Simulation summary

YMnVSi2 in I-4m2, (100) surface, 5.7 Å film / DFT (r2SCAN) (remark: doubtful) / density of states N(E) averaged over approximately E_F ± 0.2 eV 0.636 states/eV per atom / DOS spin polarization near E_F 11.79 % / max. atomic spin moment m_s 3.670 μ_B
hexagonal NaGeP in P6₃mc, #186 / hybrid DFT (HSE06) / volume 21.7 Å³/atom
monoclinic Ta₂Nb₄CN₅(100) slab in C2/m, #12, 11.3 Å film / r2SCAN+SOC / WF 3.61 eV
MoSiGe in I4mm / DFT (PBEsol) / density of states N(E) averaged over approximately E_F ± 0.4 eV 0.174 states/eV per atom
cubic BaSrUNiO₆ in F4̄3m, #216 / PBEsol+U / shear modulus (VRH average) 52.60 GPa / E_VRH 139.4 GPa / frequency of the highest optical mode at Γ in the computed cell 707.5 cm⁻¹ / max. atomic spin moment m_s 1.414 μ_B / polycrystalline Poisson's ratio ν (Hill average) 0.326 / speed of sound (longitudinal, polycrystalline) 5.216 km s⁻¹
Gd2S3-type Y₂O₃ / DFT (PBEsol) / formation energy -3.57 eV per atom [observed: Y2O3 (C-type, Ia-3): formation enthalpy = -1905 kJ/mol, or -3.949 eV/atom]
Cd2Zn6SeSTe6 in Cm / DFT (PBEsol) / hole effective mass (harmonic mean over directions) 0.185 mₑ / E_mix (ref. CdZn₃SeTe₃ and CdZn₃STe₃, both R3m) -0.230 meV per atom
VCo3 in Pm-3m, Cd substituting for Co, 1 in 24 / HSEsol / density of states N(E) averaged over approximately E_F ± 0.4 eV 0.341 states/eV per atom
rock-salt CaTe in Fm-3m / DFT (PBEsol) / volume 31.3 Å³/atom [observed: volume = 31.93 Å³/atom (diffraction)]
ZrO₂, thin film exposing the (110) face, about 7 Å thick, with W for the outermost Zr / DFT (r2SCAN) / ionization energy 5.24 eV
Pt3SeTe5 in P31m, (10-10) surface, 18.1 Å film / DFT (PBEsol) / WF 4.82 eV
monoclinic TiTa₂Nb₂C₄ in Cm, #8 / OFR2 (remark: doubtful: it includes the strain energy of another functional's geometry) / E_mix (ref. TiNb₄C₄ and TiTa₄C₄, both I4/m) -2.409 meV per atom